1. monoclinic SnSe in P2₁/m: r2SCAN+rVV10 modulus of rigidity (G) 18.1 GPa, Young modulus 45.3 GPa, Poisson coefficient 0.25, ρ 6.13 g/cc, bulk modulus 28.9 GPa, universal anisotropy factor AU 2.8 [experimental value: SnSe (Pnma): density = 6.18 g/cm³ (theoretical (fully dense) density); SnSe (alpha-SnSe, GeS type, orthorhombic Pnma): bulk modulus = 31.1 GPa (synchrotron powder XRD in DAC); SnSe (α, Pnma): shear modulus = 16 GPa, Young's modulus = 39 GPa, Poisson's ratio = 0.22]
2. tetragonal W₃RuIr₂ in P4/mmm: r2SCAN modulus of rigidity (G) 184 GPa, Young modulus 469 GPa, Poisson coefficient 0.28, ρ 19.3 g/cc, bulk modulus 349 GPa, universal anisotropy factor AU 0.69
3. tetragonal Zr₃Se in P4₂/n: r2SCAN modulus of rigidity (G) 53.8 GPa, Young modulus 140 GPa, Poisson coefficient 0.31, ρ 7.10 g/cc, bulk modulus 121 GPa, universal anisotropy factor AU 0.02
4. orthorhombic Sc₃InB₄ in Pmmm: r2SCAN modulus of rigidity (G) 113 GPa, Young modulus 264 GPa, Poisson coefficient 0.17, ρ 4.72 g/cc, bulk modulus 127 GPa, universal anisotropy factor AU 1.2